compound, space group, case, functional, remark, result, experimental value
In3As2Sb, I-4m2, "(100) surface, 4.4 Å film", HSE06, -, IP 5.22 eV, -
MnCoPd2, Pmmm, "(110) surface, 4.4 Å film", PBE, -, N(E) within ~0.2 eV of EF 1.030 states/eV per atom; spin polarization near the Fermi level -61.85 %; largest local spin magnetic moment μ_spin 3.959 μB, -
AgFeMo2O8, P2, "neutral interstitial Cu, 24-atom supercell", HSE06, not the ground state, computed electronic gap between occupied and empty levels 0.930 eV; net spin magnetic moment per cell 9 μB; largest local spin magnetic moment μ_spin 3.919 μB, -
ordered Hf0.8Zr0.2N, R-3m, "neutral N monovacancy (site 1 of 3), 30-atom supercell", AM05, -, N(E) within ~0.4 eV of EF 0.301 states/eV per atom, -
LiAgNb2Te6, C2/m, -, LDA, -, N(E) within ~0.4 eV of EF 0.275 states/eV per atom, -
Al3As2Sb, Imm2, "(010) surface, 18.8 Å film", PBE, -, computed Eg 0.61 eV, -
perovskite CdO3Sn, -, "Ga on the Cd site, substitution level 1/8", PBEsol, -, cell parameter a 5.574 Å; length of lattice vector b 7.967 Å; cell parameter along the c axis 5.491 Å; average distance from the impurity site to the 8 nearest atoms 2.466 Å; relative change in volume per atom -0.045 %, -
β-Si3N4, P63/m, "O substituting for N (site 1 of 2), 1 in 16", SevenNet-0+D3(BJ) (machine-learned potential), -, substitution energy E_sub -1.19 eV, -
cubic AsB, F-43m, "neutral B-on-As antisite, 32-atom cell, As-rich growth conditions", PBE, -, defect formation energy 2.50 eV, -
ilmenite MgO3Sn, -, "(0001) surface plane, film thickness 4.7 Å", HSE06@PBE, -, conduction band minimum below the vacuum level 2.16 eV, -
anatase HfO2, -, -, PBE, -, average volume per atom 14.2 Å³/atom, HfO2 (P21/c): volume 11.53 Å³/atom (diffraction)
InO3Sc, R3c, -, HSE06, -, computed smallest valence-to-conduction band gap at the same k-point 4.185 eV, -
FeRh, -, "(110) film, about 10 Å thick", PBE, -, WF 4.82 eV, -
Y2CO, R-3m, -, PBEsol, -, N(E) within ~0.4 eV of EF 0.149 states/eV per atom, -
CrB-type SiZr, -, -, LDA, doubtful: it includes the strain energy of another functional's geometry, ΔEf -1.01 eV/atom, "SiZr (FeB type, Pnma): formation enthalpy -37 kcal/mol (298 K)"
wurtzite CdS, P63mc, "(11-20) surface, 6.2 Å film", PBE+D3, -, IP 6.00 eV, CdS (P63mc): ionisation energy 7.21 eV
C2Na2Pt, P-3m1, "neutral Na self-interstitial, 30-atom supercell", r2SCAN, -, maximum atomic displacement in the host lattice 0.433 Å, -
ordered Zr0.5Ti0.5Si, Pm, "Ta on the Ti site (site 3 of 4), with 25% tantalum", AM05, "doubtful: the average over energy may be far from the value at the Fermi level itself, and can even change the other way", N(E) within ~0.4 eV of EF 0.371 states/eV per atom, -
Heusler Co2GaMn, Fm-3m, "(1 1 0) surface plane, film thickness 6.1 Å", PBE, -, spin polarization near the Fermi level -6.62 %; largest local spin magnetic moment μ_spin 3.174 μB, -
ordered In0.5GaAl0.5O3, R3, "neutral interstitial H, relative to the pure elements, supercell of 40 atoms", MACE-MPA-0 (machine-learned potential), -, defect formation energy 0.51 eV, -
nevskite (BiSe), P-3m1, "S on the Se site (site 1 of 3), substitution level 1/18", SevenNet-0+D3(BJ) (machine-learned potential), -, substitution energy E_sub -0.08 eV, -
O9RuSr3TiZr, P3m1, "La on the Sr site (site 2 of 3), with 16.7% lanthanum", PBEsol, -, cell parameter a 5.610 Å; cell parameter along the c axis 6.901 Å; relative change in volume per atom 0.143 %, -
2H-Si, -, "(10-10) surface plane, 6.6 Å thick hydrogen-passivated film", HSEsol, -, IP 5.13 eV, -
LaO3Y, P3m1, "(11-20) surface plane, film thickness 5.7 Å", HSE06@PBE, -, computed smallest valence-to-conduction band gap at the same k-point 4.005 eV, -